Computed values

Q: What does HSE06+D3(BJ) give for germanium monosulfide (GeS) in Imma (external pressure of 3 GPa)?
A: The theoretical lowest direct band-gap energy E_dir is 1.040 eV.
In experiments on GeS (Pnma) at ambient pressure, the smallest direct gap is 1.7 eV (single crystal, 20 K, photoreflectance).

Task: estimate the HSE06+D3(BJ) result for C4O6 in P21/c.
Answer: absorption edge at α = 10 μm⁻¹ 5.282 eV, R at 589 nm 6.979 %, real refractive index (589 nm) 1.718, optical extinction coefficient at a wavelength of 589 nm 0.000, real refractive index (193 nm) 1.737 and optical extinction coefficient at a wavelength of 193 nm 0.028